Calculated properties

## Zn2NCl (P-4m2)
r2SCAN results
mean atomic volume: 16 Å³/atom

## NaBiO2 (No. 15)
HSE06 results
mean atomic volume: 16 Å³/atom
experimental value: volume 15.60 Å³/atom (diffraction)

## Hf2Al (No. 140)
r2SCAN results
mean atomic volume: 20 Å³/atom

## Tl2ThCl6 (P21/c)
r²SCAN+rVV10 results
mean atomic volume: 31 Å³/atom

## Mg3Ni2Si (No. 227)
r2SCAN results
mean atomic volume: 15 Å³/atom

## Y2Cd6O9 (No. 162)
r2SCAN results
mean atomic volume: 14 Å³/atom

## CsBiTe2 (No. 164)
r²SCAN+rVV10 results
mean atomic volume: 41 Å³/atom

## Sr3CdCl8 (No. 166)
vdW-DF3-opt2 results
mean atomic volume: 27 Å³/atom

## PtTeCl (No. 2)
r²SCAN+D4 results
mean atomic volume: 26 Å³/atom

## CuMoCl4 (P-1)
r²SCAN+rVV10 results
mean atomic volume: 21 Å³/atom

## ZrTiCuAs (P4/nmm)
r2SCAN results
mean atomic volume: 17 Å³/atom

## BiCdS2Cl (Pnma)
r²SCAN+rVV10 results
mean atomic volume: 24 Å³/atom
experimental value: volume 23.76 Å³/atom (293 K, diffraction)